Calculated properties

K2SnF6 in P-3m1; GGA-PBEsol; E_form: -2.75 eV atom⁻¹
ordered Cd0.5Zn0.5S0.5Se0.5 in P3m1, ε_[0001] = -2.4%, uniaxial; PET-OMat-S (machine-learned potential); atomic volume: 24.6 Å^3/atom
ordered Hf0.2Zr0.8S2 in R-3m; r²SCAN; calculated smallest valence-to-conduction band gap at the same k-point: 0.357 eV
cubic HgTe in F-43m; Stillinger-Weber (force field); Hill shear modulus: 14.42 GPa; E_VRH: 38.86 GPa; elastic constant C11: 56.65 GPa; elastic constant C12: 35.13 GPa; elastic constant C44: 17.55 GPa; Poisson's ratio νH in the Hill approximation: 0.347 [lab value: shear modulus = 14.6 GPa (290 K, Hill average from single-crystal stiffnesses), Young's modulus = 39.4 GPa (290 K, Hill average from single-crystal stiffnesses), C11 = 54.8 GPa (zincblende, 290 K), C12 = 38.1 GPa (zincblende, 290 K), C44 = 20.4 GPa (single crystal, 290 K), Poisson's ratio = 0.344 (isotropic average of measured elastic constants)]
MgZn5O6 in P3m1, under biaxial strain of -0.8% in the (10-10) plane; GGA-PBE; atomic volume: 12.3 Å^3/atom
L21 Ni2CuSn; GGA-PBE; electronic DOS in a window of about ±0.2 eV centered on the Fermi energy: 0.570 states/eV per atom; avg. Fermi velocity vF: 5.977 10⁵ m/s
WReS2Te2 in P-6m2; PET-OMat-S (machine-learned potential) (remark: doubtful: it includes the strain energy of another functional's geometry); E_form: -0.23 eV atom⁻¹
Lu2Si2O7 in Fd-3m; GGA-PBEsol; compression modulus: 244 GPa
GeSi2N4 in Cc, under biaxial strain of -0.75% in the (001) plane; GGA-PBEsol; longest Ge–neighbour distance in the first coordination sphere: 1.839 Å; lattice strain perpendicular to the (001) planes: 0.460 %
2H-WTe2 in P6_3/mmc; optB88-vdW; Hill shear modulus: 26.47 GPa; E_VRH: 64.18 GPa; elastic constant C11: 124.1 GPa; elastic constant C12: 28.57 GPa; elastic constant C13: 10.64 GPa [lab value: WTe2 (Pmn21): Young's modulus = 149.1 GPa (monolayer)]
ordered Sn0.25Ge0.25Si0.5O2 in Pm; GGA-PBEsol; atomic volume: 9.3 Å^3/atom
Zr2S3Se in P3m1; PBE+D3(BJ); calculated band gap Eg: 0.38 eV
HfSnSSe3 in P3m1; GGA-PBEsol; hole conductivity effective mass (directional harmonic mean): 0.561 mₑ
ordered Hg0.5Cd0.5S0.5Se0.5 in Pmm2; revPBE; E_form: -0.49 eV atom⁻¹
Zr6GaSn in P-6m2, biaxially strained by -3% in the (0001) plane, cell otherwise fixed; GGA-PBE (remark: doubtful: the average over energy may be far from the value at the Fermi level itself, and can even change the other way); electronic DOS in a window of about ±0.2 eV centered on the Fermi energy: 0.606 states/eV per atom
Zn2NCl in P3m1; r²SCAN+D4; atomic volume: 16.3 Å^3/atom
Mn2Co2N in Cmmm; GGA-PBE; magnetization M: 1.40 Bohr magnetons per atom
HfRhSn in P-62m; GGA-PBEsol; E_form: -0.59 eV atom⁻¹
MoVS2Te2 in P3m1, ε_[1-100] = +0.75%, uniaxial; PBE+D3(BJ); a-axis lattice constant: 3.346 Å; c-axis length: 12.74 Å; crystal density: 6.294 g/cc; average nearest-neighbor distance: 2.485 Å; minimum distance from S to its nearest neighbors: 2.332 Å; longest S–neighbour distance in the first coordination sphere: 2.425 Å
ordered MoS0.5Se1.5 in P3m1, ε_[0001] = +3.6%, uniaxial; PBE+D3(BJ); average Poisson strain: -0.141 %
V4NbN5 in R-3m; MACE-MPA-0 (machine-learned potential); compression modulus: 273 GPa
Sr2FeH6 in Fm-3m; GGA-PBE; atomic volume: 11.5 Å^3/atom
NaH2N in P4_2/ncm; PBE+D3(BJ); static relative permittivity: 6.9
Ta2NbSe2Te4 in Cm, ε_[001] = +1.5%, uniaxial; r²SCAN+rVV10; electronic DOS in a window of about ±0.2 eV centered on the Fermi energy: 0.309 states/eV per atom